Within DFT (PBE), orthorhombic CaHfTe3 in Pnma is found to have an atomic volume of 31 Å^3/atom.
Within EAM (force field), monoclinic titanium monoaluminide in C2/m (remark: doubtful: it relaxed to a cell whose proportions differ from the given one's by over 8%) is found to have an atomic volume of 17 Å^3/atom.
Within SevenNet-0 (machine-learned potential), rhombohedral CaCdSn2O6 in R3 is found to have an atomic volume of 14 Å^3/atom.
Within DFT (r2SCAN), rhombohedral ScGaO3 in R3c is found to have an atomic volume of 11 Å^3/atom.
Within WC, orthorhombic CdInGaSe4 in P222 is found to have an atomic volume of 27 Å^3/atom.
ScZnAlO4 in R3m was studied in MACE-MPA-0 (machine-learned potential), where its atomic volume equals 12 Å^3/atom.
Within DFT (PBE), NaLiTaNbO6 in R3 is found to have an atomic volume of 12 Å^3/atom.
Within revTPSS, Ni12AlGaSi2 in I4/mmm is found to have an atomic volume of 11 Å^3/atom.
Within DFT (PBEsol), tetragonal RuRh2CoAl4 in P4mm is found to have an atomic volume of 13 Å^3/atom.
monoclinic Ru3Co4 in C2/m was studied in PET-OMat-S (machine-learned potential), where its atomic volume equals 12 Å^3/atom.
cubic iron monoaluminide in Pm-3m was studied in DFT (PBEsol), where its atomic volume equals 12 Å^3/atom. In the lab, FeAl (Pm-3m) shows a volume of 12.32 Å³/atom (diffraction).
Within DFT (PBEsol), monoclinic Mg2ZnCdW4O16 in C2 is found to have an atomic volume of 11 Å^3/atom.